Simulation summary

compound; symmetry; system; functional; remark; result; experiment
orthorhombic TiSi; Cmmm; +0.5% uniaxial strain along [001]; PBE; -; "a-axis lattice constant 3.636 Å; length of lattice vector b 4.208 Å; lattice constant c 3.820 Å; density ρ 4.316 g/cm^3; mean nearest-neighbour distance 2.637 Å; shortest Si–neighbor distance in the first coordination shell 2.637 Å"; unstrained TiSi (Pnma): density 4.21 g/cm³ (X-ray)
Si5C3Ge2; R3m; -; PBEsol; -; "a-axis lattice constant 3.245 Å; lattice constant c 44.48 Å; density ρ 3.950 g/cm^3; mean nearest-neighbour distance 1.991 Å; shortest Ge–neighbor distance in the first coordination shell 2.302 Å; longest Ge–X distance (X = first-shell neighbor) 2.402 Å"; -
monoclinic TiMoN₂; C2/m; -; PBEsol; -; "a-axis lattice constant 9.812 Å; length of lattice vector b 5.657 Å; lattice constant c 5.537 Å; density ρ 7.427 g/cm^3; mean nearest-neighbour distance 2.128 Å; ∠(a, c) of the conventional cell 90.01 °"; -
NbMoS2Se2; P-6m2; at 6 GPa; PBE+D3(BJ); -; "a-axis lattice constant 3.215 Å; lattice constant c 11.76 Å; density ρ 6.483 g/cm^3; mean nearest-neighbour distance 2.475 Å; mean distance d_avg of the 6 nearest atoms from the Mo site 2.404 Å"; -
monoclinic Mg₂CdZnO₄; Pm; +0.8% biaxial strain in the (001) plane; PBEsol; -; "a-axis lattice constant 5.369 Å; length of lattice vector b 3.351 Å; lattice constant c 5.766 Å; density ρ 4.648 g/cm^3; mean nearest-neighbour distance 1.996 Å; shortest Zn–neighbor distance in the first coordination shell 1.964 Å"; -
orthorhombic FePdB₂; Amm2; +1.2% biaxial strain in the (001) plane; PBE; -; "a-axis lattice constant 3.095 Å; length of lattice vector b 3.124 Å; lattice constant c 7.794 Å; density ρ 8.104 g/cm^3; mean nearest-neighbour distance 2.001 Å; shortest Fe–neighbor distance in the first coordination shell 2.163 Å"; -
theta-CuGa₂; -; -; PBEsol; -; "a-axis lattice constant 2.809 Å; lattice constant c 5.725 Å; density ρ 7.463 g/cm^3; mean nearest-neighbour distance 2.507 Å; shortest Ga–neighbor distance in the first coordination shell 2.478 Å; longest Ga–X distance (X = first-shell neighbor) 2.809 Å"; a = 2.83, c = 5.84 Å (tetragonal, cell with 3 atoms)
rhombohedral In₂NAs; R3m; -2% biaxial strain in the (0001) plane; PBE; -; "a-axis lattice constant 3.847 Å; lattice constant c 20.27 Å; density ρ 6.109 g/cm^3; mean nearest-neighbour distance 2.308 Å; shortest N–neighbor distance in the first coordination shell 2.184 Å; longest N–X distance (X = first-shell neighbor) 2.299 Å"; -
cubic Li₃Ga; Fm3̄m; -; PBE; -; "a-axis lattice constant 6.381 Å; density ρ 2.315 g/cm^3; mean nearest-neighbour distance 2.763 Å; shortest Ga–neighbor distance in the first coordination shell 2.763 Å; longest Ga–X distance (X = first-shell neighbor) 2.763 Å"; -
ZrTiGe2; R-3m; +0.8% uniaxial strain along [0001]; PBE; -; "a-axis lattice constant 3.802 Å; lattice constant c 18.25 Å; density ρ 6.200 g/cm^3; mean nearest-neighbour distance 2.642 Å; shortest Ti–neighbor distance in the first coordination shell 2.611 Å; longest Ti–X distance (X = first-shell neighbor) 2.611 Å"; -
trigonal GaAlP₂; P3m1; at 0.5 GPa; PBE; -; "a-axis lattice constant 3.876 Å; lattice constant c 6.377 Å; density ρ 3.176 g/cm^3; mean nearest-neighbour distance 2.376 Å; shortest Al–neighbor distance in the first coordination shell 2.373 Å; longest Al–X distance (X = first-shell neighbor) 2.387 Å"; -
α-HgS; -; -; r2SCAN; doubtful; "a-axis lattice constant 4.272 Å; mean distance d_avg of the 4 nearest atoms from the S site 2.816 Å"; a = 4.142, c = 9.489 Å (α (cinnabar))
ZrTa2VN4; Cmmm; at 3 GPa; PBE; -; "a-axis lattice constant 6.170 Å; length of lattice vector b 8.745 Å; lattice constant c 3.115 Å; density ρ 11.07 g/cm^3; mean nearest-neighbour distance 2.155 Å"; -
HfSn2Se6; -; sheet; PBEsol; -; "a-axis lattice constant 3.767 Å; length of lattice vector b 19.73 Å; mean nearest-neighbour distance 2.683 Å; thickness excluding van der Waals radii 3.191 Å; shortest Hf–neighbor distance in the first coordination shell 2.668 Å; longest Hf–X distance (X = first-shell neighbor) 2.698 Å"; -
As₂Se₃; -; atomically thin sheet, +2.4% uniaxial strain along a shortest lattice vector; LDA; -; "a-axis lattice constant 3.777 Å; length of lattice vector b 9.142 Å; mean nearest-neighbour distance 2.507 Å; thickness excluding van der Waals radii 5.617 Å; shortest Se–neighbor distance in the first coordination shell 2.421 Å; longest Se–X distance (X = first-shell neighbor) 2.973 Å"; -
monoclinic ScInN₂; Cm; -; PBE; -; "a-axis lattice constant 16.86 Å; length of lattice vector b 3.277 Å; lattice constant c 5.663 Å; density ρ 6.341 g/cm^3; mean nearest-neighbour distance 2.273 Å; ∠(a, c) of the conventional cell 109.4 °"; -
ZrNb4VN6; P3m1; -; PBEsol; -; "a-axis lattice constant 3.089 Å; lattice constant c 15.05 Å; density ρ 7.984 g/cm^3; mean nearest-neighbour distance 2.165 Å"; -
AgCoRhF6; P42nm; -; PBE+U; -; "a-axis lattice constant 5.013 Å; lattice constant c 9.917 Å"; -
tetragonal Ba₂SnPbO₆; P4/mmm; -; PBEsol; -; "a-axis lattice constant 4.201 Å; lattice constant c 8.411 Å; density ρ 7.794 g/cm^3; mean nearest-neighbour distance 2.248 Å; shortest Ba–neighbor distance in the first coordination shell 2.939 Å; longest Ba–X distance (X = first-shell neighbor) 3.005 Å"; -
orthorhombic Ga₂B₂N₃P; Pmm2; -; rev-vdW-DF2; -; "a-axis lattice constant 2.764 Å; length of lattice vector b 6.031 Å; lattice constant c 5.824 Å; density ρ 4.002 g/cm^3; mean nearest-neighbour distance 1.624 Å"; -
SrNiAu2As; P4/nmm; -; PBE; -; "a-axis lattice constant 6.723 Å; lattice constant c 4.648 Å"; -
monoclinic HfSi₂N₄; Cc; at 6 GPa; PBEsol; -; "a-axis lattice constant 6.131 Å; length of lattice vector b 9.495 Å; lattice constant c 5.642 Å; density ρ 6.707 g/cm^3; mean nearest-neighbour distance 1.751 Å; shortest N–neighbor distance in the first coordination shell 1.660 Å"; -
CdNi₂Br₆; -; atomically thin sheet, +2% uniaxial strain in its plane, at right angles to a shortest lattice vector; PBEsol; -; "a-axis lattice constant 3.683 Å; length of lattice vector b 19.91 Å; mean nearest-neighbour distance 2.543 Å; thickness excluding van der Waals radii 3.024 Å; shortest Br–neighbor distance in the first coordination shell 2.505 Å; longest Br–X distance (X = first-shell neighbor) 2.794 Å"; -
HfTiO4; I-4m2; at 5 GPa; PBEsol; -; "a-axis lattice constant 3.859 Å; lattice constant c 9.871 Å; density ρ 6.561 g/cm^3; mean nearest-neighbour distance 1.962 Å; shortest Hf–neighbor distance in the first coordination shell 1.997 Å; longest Hf–X distance (X = first-shell neighbor) 2.121 Å"; HfTiO4 (Pbcn) at ambient pressure: density 7.21 g/cm³
AlPO4; I-4; -; r2SCAN; -; "a-axis lattice constant 4.997 Å; lattice constant c 7.385 Å; density ρ 2.196 g/cm^3; mean nearest-neighbour distance 1.562 Å; shortest O–neighbor distance in the first coordination shell 1.527 Å; longest O–X distance (X = first-shell neighbor) 1.527 Å"; "a = 4.85, c = 6.6 Å (diffraction); AlPO4 (phase not stated): density 2.6 g/cm³ (298 K)"
orthorhombic GeSc₂Se₂Te₂; Imm2; at 4 GPa; PBE; -; "a-axis lattice constant 5.530 Å; length of lattice vector b 5.687 Å; lattice constant c 11.08 Å; density ρ 5.488 g/cm^3; mean nearest-neighbour distance 2.682 Å; shortest Ge–neighbor distance in the first coordination shell 2.593 Å"; -
MnNbF7; P21/m; -; PBE+U; -; "a-axis lattice constant 5.421 Å; length of lattice vector b 8.065 Å; lattice constant c 5.729 Å; ∠(a, c) of the conventional cell 93.90 °"; -
orthorhombic Rb₅Cl₃Br₂; Immm; -; PBEsol; -; "a-axis lattice constant 4.694 Å; length of lattice vector b 6.670 Å; lattice constant c 23.56 Å; density ρ 3.122 g/cm^3; mean nearest-neighbour distance 3.286 Å; shortest Rb–neighbor distance in the first coordination shell 3.261 Å"; -
orthorhombic V₂S₅; Cmmm; at 1.5 GPa; PBE; -; "a-axis lattice constant 4.589 Å; length of lattice vector b 14.63 Å; lattice constant c 4.490 Å; density ρ 2.889 g/cm^3; mean nearest-neighbour distance 2.254 Å; smallest separation between any vanadium atom and another atom 2.196 Å"; V2S5 (phase not stated) at ambient pressure: density 3 g/cm³ (specific gravity)
rhombohedral BaGa₂ZrO₆; R32; -; PBEsol; -; "a-axis lattice constant 5.480 Å; lattice constant c 13.37 Å; density ρ 6.650 g/cm^3; mean nearest-neighbour distance 2.030 Å"; -
SnSi5Ge5C; Pm; -; PBEsol; -; "a-axis lattice constant 6.659 Å; length of lattice vector b 3.821 Å; lattice constant c 9.525 Å; density ρ 4.346 g/cm^3; mean nearest-neighbour distance 2.258 Å; ∠(a, c) of the conventional cell 90.18 °"; -
monoclinic Li₂TeO₃; Cc; +1% biaxial strain in the (100) plane; LDA; -; "a-axis lattice constant 5.406 Å; length of lattice vector b 9.344 Å; lattice constant c 6.171 Å; density ρ 4.423 g/cm^3; mean nearest-neighbour distance 1.913 Å; shortest O–neighbor distance in the first coordination shell 1.888 Å"; -